Computed values

With GGA-PBEsol, we obtain for Rh3Al in P4/mbm a ρ(300 K) of 18.0 uOhm cm. Calculations on rhombohedral CaCuZn2 in R3m, rhombohedral with PET-MAD-S 1.6 (machine-learned potential) yield a C44 of 15.15 GPa, a Poisson's ratio ν_H in the Hill approximation of 0.295, a v_L (polycrystal) of 4.143 km s⁻¹, a transverse sound velocity v_t of the polycrystalline aggregate of 2.235 km s⁻¹ and a Debye temperature from elastic wave velocities of 275.3 K. With SevenNet-l3i5 (machine-learned potential), we obtain for trigonal Mn6N in P-31m, trigonal (under biaxial strain of +1.6% in the (0001) plane, other dimensions fixed) a lowest zone-center optical phonon frequency (negative if imaginary) of 94.77 1/cm. Calculations on orthorhombic B6N5P in Pmm2, orthorhombic with GGA-PBEsol yield a K_0 of 320 GPa. With PET-OMAD-S (machine-learned potential), we obtain for tetragonal cadmium oxide in I4/m, tetragonal (+1.2% uniaxial strain parallel to [100]) (remark: without LO-TO splitting) a highest optical phonon frequency at Γ of 526 1/cm. In experiments on unstrained CdO (rocksalt, Fm-3m), the highest zone-centre phonon is 262 cm⁻¹ (infrared measurements). Calculations on trigonal BaIrSnO6 in P312, trigonal with GGA-PBEsol (remark: not the ground state) yield a lowest zone-center optical phonon frequency (negative if imaginary) of 88.46 1/cm. With r²SCAN, we obtain for tetragonal SnGe4C in I-4m2, tetragonal an average volume per atom of 20.6 A^3/atom. With HSE, we obtain for tetragonal Mn2GaSi in P4/mmm, tetragonal a DOS within ~0.2 eV of E_F of 0.413 states/eV per atom, a spin polarization P close to the Fermi level of -30.01 % and a max. atomic spin moment m_s of 4.249 μ_B. Calculations on cubic Fe4AlGe3 in Im-3m, cubic with MACE-MPA-0 (machine-learned potential) yield a G_VRH of 88.48 GPa, a Young's modulus E in the Hill approximation of 230.7 GPa, a highest phonon frequency at q = 0 for the cell used in the calculation of 342.2 1/cm, an energy relative to the composition-weighted average of FeAl and FeGe in their Pm-3m forms of -36.00 meV/atom, a Poisson's ratio ν_H in the Hill approximation of 0.304 and a v_L (polycrystal) of 6.130 km s⁻¹. Calculations on monoclinic W3Mo5 in C2, monoclinic with HSE yield an average volume per atom of 15.6 A^3/atom. Calculations on cubic HfNiCuIn in F-43m, cubic with PET-OMat-S (machine-learned potential) yield a G_VRH of 50.65 GPa, a Young's modulus E in the Hill approximation of 134.8 GPa, a C11 of 170.3 GPa, a C12 of 113.6 GPa, a C44 of 74.74 GPa and a Poisson's ratio ν_H in the Hill approximation of 0.331. With rVV10, we obtain for trigonal Mo2STe3 in P-3m1, trigonal (under biaxial strain of -3% in the (0001) plane, other dimensions fixed) a total energy per atom referenced to zero strain of 24.38 meV/atom and an average in-plane stress (tensile positive) of -5.712 GPa.